Crystal, Symmetry, System, Functional, Remark, Result, measured
RbCl, P63/mmc, -, PET-OMAD-S (machine-learned potential), -, mean atomic volume 35 Å3/atom, RbCl (Fm-3m): volume 35.63 Å³/atom (diffraction)
tetragonal ZrCu₂Ga, P4/mmm, -, DFT-r2SCAN, -, E_f -0.2 eV/atom, -
tetragonal YCuAl₅, P4/mmm, -, mBEEF, -, density of electronic states g(E) within roughly 0.2 eV on either side of the Fermi level 0.282 states/eV per atom, -
monoclinic Se₂F, C2/m, -, M06-SX, -, calculated E_gap 0.0 eV, -
orthorhombic chromium tetraboride, Immm, "(001)-plane biaxial strain: +1.6%, cell clamped out of plane", DFT-PBEsol, -, density of electronic states g(E) within roughly 0.2 eV on either side of the Fermi level 0.121 states/eV per atom; E_strain 7.704 meV per atom; avg. in-plane stress (+ = tension) 10.13 GPa, -
tetragonal Ta₄CoGe, I422, -, DFT (LDA), -, mean atomic volume 16 Å3/atom, -
rhombohedral AgYSSe, R3m, -, TASK, -, hole effective mass (harmonic mean over directions) 0.394 m₀, -
SrMgBr2, R-3m, -, DFT (LDA), -, E_f -1.5 eV/atom, -
orthorhombic V₅NbC₂N₄, Amm2, -, DFT-r2SCAN, -, ρ(300 K) 38 μΩ cm, -
trigonal BaMgAsH, P3m1, -, DFT-r2SCAN, -, mean atomic volume 23 Å3/atom, -
Sn2PtS3Se3, Cm, "+2% biaxial strain in the (001) plane, other dimensions held", r²SCAN+rVV10, -, E_strain 9.942 meV per atom; avg. in-plane stress (+ = tension) 3.289 GPa, -
AuInI4, I-4, -, SCAN+rVV10, -, hole effective mass (harmonic mean over directions) 0.780 m₀, -
NaAlSnTe4, I-4, -, PET-OMat-S (machine-learned potential), -, VRH shear modulus G 7.26 GPa; E_VRH 18.64 GPa; elastic stiffness coefficient c11 24.94 GPa; elastic stiffness coefficient c12 6.58 GPa; elastic stiffness coefficient c13 12.30 GPa; elastic stiffness coefficient c33 16.98 GPa, -
cubic CdZn₃O₄, P4̄3m, -, DFT-r2SCAN, -, lowest zone-center optical phonon frequency (negative if imaginary) 98.20 1/cm; average κ_L at room temperature 17.12 W/m-K; directionally averaged lattice thermal conductivity at room temperature without isotope scattering 18.36 W/m-K, -
cubic ScZn₂, Fd3̄m, -, DFT (LDA), -, density of electronic states g(E) within roughly 0.4 eV on either side of the Fermi level 0.912 states/eV per atom, -
rhombohedral VMnF₆, R3̄, -, r²SCAN+rVV10, not the ground state, mean atomic volume 12 Å3/atom, -
trigonal CdGa₂SiO₆, P3̄m1, -, SevenNet-l3i5+D3(BJ) (machine-learned potential), -, K_0 91 GPa, -
monoclinic MgY₄Se₇, Cm, uniaxial strain ε = +1% along [010], DFT-PBEsol, -, "E_strain 0.820 meV per atom; uniaxial stress (+ tensile, − compressive) 1.076 GPa", -
rhombohedral Ba₄N₂HI, R3̄m, -, vdW-DF3-opt2, -, mean atomic volume 27 Å3/atom, -
orthorhombic dicopper tin trisulfide, Imm2, -, DFT (LDA), -, mean atomic volume 19 Å3/atom, Cu2SnS3 (Cc): volume 20.11 Å³/atom (diffraction)
tetragonal WRh, P4/nmm, -, DFT-HSE06, -, E_f -0.1 eV/atom, -
monoclinic Sc₃AsS₂Se₄, Cm, -, rVV10, -, E_f -1.4 eV/atom, -
Ti6BAs2, P-62m, on the lattice of Ti6BP2, DFT-r2SCAN, doubtful, e-ph resistivity at room temperature (I ∥ ab) 83.10 μΩ cm; c-axis electron-phonon resistivity at room temperature 14.43 μΩ cm; electron-phonon mass enhancement parameter λ 0.139; electron mean free path at room temperature 10.22 nm, -
tetragonal In₂Ga₃N₅, I4̄m2, -, DFT-PBEsol, -, mean atomic volume 13 Å3/atom, -
orthorhombic Al₂NP, Pmc2₁, -, PET-OMat-S (machine-learned potential), without LO-TO splitting, maximum zone-center phonon frequency (no LO-TO splitting) 642 1/cm, -
orthorhombic In₂Al₂As₃Sb, Pmm2, -, DFT-r2SCAN, -, lowest zone-center optical phonon frequency (negative if imaginary) 47.63 1/cm; average κ_L at room temperature 17.55 W/m-K; directionally averaged lattice thermal conductivity at room temperature without isotope scattering 17.64 W/m-K, -
Ga4N3P, P-43m, -, r²SCAN+D3(BJ)-ATM, -, E_f -0.4 eV/atom, -
Ca5Mg, P4/mmm, -, PET-OMat-S (machine-learned potential), -, mean atomic volume 39 Å3/atom, -
tetragonal BeZnS₂, P4̄m2, under biaxial strain of -3% in the (001) plane, PBE0, -, calculated lowest direct bandgap 5.027 eV, -
LaScO3, P-6m2, -, DFT-HSE06, -, calculated lowest direct bandgap 3.328 eV, LaScO3 (Pnma): band gap 6.0 eV (onset of optical conductivity)
rhombohedral calcium hafnium oxide, R3̄, -, PBEsol+U, -, mean atomic volume 13 Å3/atom, -
orthorhombic Cu₂CdSiSe₂Te₂, Fmm2, -, DFT-PBEsol, -, K_0 62 GPa, -